When NpCuS2 (neptunium copper sulfide) (P21/c) is calculated with PBE0-1/3, the maximum site-projected spin moment is 3.625 Bohr magnetons.
We ran vdW-DF2 on CrGaF6 (R-3) and found that its maximum site-projected spin moment is 2.762 Bohr magnetons.
When TiMoZrHfO8 (P222) (ε_[010] = +1.6%, uniaxial) is calculated with sX-LDA, the maximum site-projected spin moment is 1.776 Bohr magnetons.
We ran LDA+U on CsUF6 (cesium uranium fluoride) (R-3) and found that its maximum site-projected spin moment is 0.840 Bohr magnetons.
When RbFeSe2 (rubidium iron selenide) (C2/c) is calculated with DFT-PBEsol, the maximum site-projected spin moment is 2.742 Bohr magnetons. In experiments on it, the ordered moment is 2.66 μB (for Fe, moment perpendicular to chain).
We ran DFT-r2SCAN on HfZrMoO6 (hafnium zirconium molybdenum oxide) (Cm) and found that its maximum site-projected spin moment is 1.750 Bohr magnetons.
When Cs2MnF5 (cesium manganese fluoride) (P4/mmm) is calculated with LDA+U (remark: not the ground state), the maximum site-projected spin moment is 3.732 Bohr magnetons.
When NpNi2Si2 (neptunium nickel silicide) (I4/mmm) (biaxial ε_∥ = +1.5%, (110) plane) is calculated with DFT-PBEsol (remark: doubtful: the result may have an error that comes from the set-up or the analysis), the maximum site-projected spin moment is 3.246 Bohr magnetons.
We ran DFT-r2SCAN on Cu4O3 (copper oxide) (I41/amd) and found that its maximum site-projected spin moment is 0.627 Bohr magnetons. When Cu4O3 (I41/amd) is measured, the ordered moment is 0.46 μB (for Cu, on Cu²⁺, the only magnetic site, by neutron diffraction, on a natural single crystal).
We ran r2SCAN+D3(BJ) on orthorhombic CuGeO3 and found that its maximum site-projected spin moment is 0.687 Bohr magnetons.
We ran DFT-PBEsol on YCr2AlO6 (R3) (R3 order with 12% unlike pairs) (remark: not the ground state) and found that its maximum site-projected spin moment is 2.545 Bohr magnetons and its ΔE relative to the R3 ordered structure (100% unlike pairs) is -0.070 meV/atom.
When MgCdCoAs2O8 (P1) is calculated with PBEsol+SOC, the maximum site-projected spin moment is 2.567 Bohr magnetons and the max. abs. orbital moment on a single atom is 0.151 Bohr magnetons.
We ran HISS on NpAsS (P4/nmm) (biaxial ε_∥ = +0.5%, (001) plane) and found that its maximum site-projected spin moment is 3.557 Bohr magnetons.
We ran WC on CaMnWO6 (calcium manganese tungsten oxide) (P312) and found that its maximum site-projected spin moment is 2.668 Bohr magnetons.
We ran rev-vdW-DF2 on UNI (P4/nmm) and found that its maximum site-projected spin moment is 1.938 Bohr magnetons.
When C36H22Br3N10 (P-1) is calculated with rVV10, the maximum site-projected spin moment is 0.005 Bohr magnetons.
When AgCrTe2 (silver chromium telluride) (Cm) is calculated with DFT-PBEsol (remark: not the ground state), the maximum site-projected spin moment is 2.724 Bohr magnetons.
When Ti2Si2CrC5 (P3m1) is calculated with PBEsol+SOC, the maximum site-projected spin moment is 1.941 Bohr magnetons and the max. abs. orbital moment on a single atom is 0.022 Bohr magnetons.
We ran DFT-r2SCAN on NaSr2Fe2N3 (sodium strontium iron nitride) (C2/c) (ε_[100] = -4.5%, uniaxial) and found that its maximum site-projected spin moment is 2.698 Bohr magnetons, its strain energy is 5.681 meV/atom and its longitudinal stress in uniaxial tension (+) or compression (−) is -2.319 GPa.
We ran HISS on RaCrS2 (radium chromium sulfide) (P4/nmm) (biaxial ε_∥ = +3%, (001) plane) and found that its maximum site-projected spin moment is 3.494 Bohr magnetons.
When GdVO4 (gadolinium vanadium oxide) (P2/c) (using the GdTaO4 cell parameters) is calculated with DFT-r2SCAN, the maximum site-projected spin moment is 6.752 Bohr magnetons.
When CrBiTe2 (chromium bismuth telluride) (R-3m) (under an applied pressure of 3 GPa) is calculated with DFT-PBEsol (remark: doubtful: a reported test of magnetic order or of stability may not show what is said of it), the maximum site-projected spin moment is 2.656 Bohr magnetons.
We ran DFT-PBEsol on NaPuCO5 (P63/mmc) (+3.6% biaxial strain in the (11-20) plane, other dimensions held) and found that its maximum site-projected spin moment is 2.364 Bohr magnetons, its strain energy is 9.167 meV/atom and its mean in-plane stress (negative in compression) is 2.911 GPa.
When Fe5Pd (P-3m1) is calculated with DFT-PBEsol, the maximum site-projected spin moment is 2.780 Bohr magnetons.
When CaCr2O5 (P21/m) (on the lattice of SrCr2O5) is calculated with DFT-HSE06, the maximum site-projected spin moment is 1.686 Bohr magnetons.
We ran DFT-r2SCAN on Sc4CoCu3 (P4/mmm) (-2.4% biaxial strain in the (001) plane) (remark: doubtful) and found that its maximum site-projected spin moment is 1.233 Bohr magnetons and its strain energy is 8.231 meV/atom.
We ran DFT-HSE06 on Cs2MoBr5I (I4mm) and found that its maximum site-projected spin moment is 1.756 Bohr magnetons.
We ran DFT-PBEsol on IrF4 (iridium fluoride) (Fdd2) (under an applied pressure of 5 GPa) (remark: doubtful: differences from other cells or methods may come from unequal k-meshes, smearings or other settings) and found that its maximum site-projected spin moment is 0.439 Bohr magnetons.
We ran DFT-HSE06 on RuAlO3 (ruthenium aluminum oxide) (R-3) and found that its maximum site-projected spin moment is 0.880 Bohr magnetons.
When ZnMnLa2As2S2 (P-4m2) (biaxial ε_∥ = +0.5%, (100) plane) is calculated with HSEsol, the maximum site-projected spin moment is 4.232 Bohr magnetons.
We ran BLYP on Rb2MnBr4 (rubidium manganese bromide) (Fmmm) (+2% [001] uniaxial strain, lateral dimensions fixed) and found that its maximum site-projected spin moment is 4.468 Bohr magnetons.
When Ta3MoO8 (tantalum molybdenum oxide) (I4/mmm) is calculated with DFT-r2SCAN, the maximum site-projected spin moment is 1.649 Bohr magnetons.